Computed values

Task: estimate the PET-MAD-S 1.6 (machine-learned potential) result for FrRb2NbTe4 in I-42m, no. 121 (remark: without LO-TO splitting).
Answer: highest zone-center phonon 251 cm⁻¹

Q: What does PBEsol give for LuPd5Al4 in P4/mmm?
A: The bulk modulus is 153 GPa.

Task: estimate the optB86b-vdW result for Y3Fe2B2N3 in I4/mmm, no. 139 (ferromagnetic).
Answer: density of states within about 0.2 eV of the Fermi level 0.263 states/eV per atom, spin polarisation near the Fermi level -29.31 % and largest spin moment on one atom 1.367 μB

Task: estimate the optPBE-vdW result for Fe2Ni9As in P4/mmm, no. 123.
Answer: volume 11.4 Å³ per atom

Q: What does PBEsol+U+SOC give for CuAl3P2Te2 in P-4m2, no. 115?
A: The bulk modulus is 70 GPa.

Task: estimate the mBJ result for Ac2OH4 in R-3m, no. 166.
Answer: hole mass (harmonic mean over directions) 0.946 m_e

Task: estimate the MACE-MPA-0 (machine-learned potential) result for ordered In0.25Al0.75As in Pmmm, no. 47.
Answer: energy relative to the I4/mmm order -12.09 meV/atom

Q: What does mBEEF give for BeZn3TeS3 in Imm2, no. 44 (ordered, space group Cm, 42% unlike pairs)?
A: The onset of strong absorption (10 per μm) is 3.822 eV, the reflectance at 589 nm is 19.31 %, the refractive index at 589 nm is 2.568, the extinction coefficient at 589 nm is 0.009, the refractive index at 193 nm is 2.696 and the extinction coefficient at 193 nm is 2.376.

Task: estimate the PBEsol result for CaAgSn2 in P4/nmm, no. 129 (lattice fixed to that of CaAgBi2).
Answer: bulk modulus 31 GPa

Task: estimate the r²SCAN result for TaMoRh8 in Cmmm (-1% biaxial strain in the (001) plane).
Answer: density of states within about 0.2 eV of the Fermi level 1.021 states/eV per atom, energy relative to the unstrained cell 3.469 meV/atom and mean in-plane stress, positive in tension -3.965 GPa

Task: estimate the SOGGA11-X result for Si5Ge6C in P3m1, no. 156 (+0.75% [0001] uniaxial strain) (remark: doubtful).
Answer: calculated band gap 0.92 eV

In the lab, unstrained YIr2Si2 (P4/nmm) shows a volume of 16.12 Å³/atom (293 K, diffraction).
Task: estimate the r²SCAN result for CaBe2Ge2-type YIr2Si2 (-2.4% [001] uniaxial strain).
Answer: volume 16.5 Å³ per atom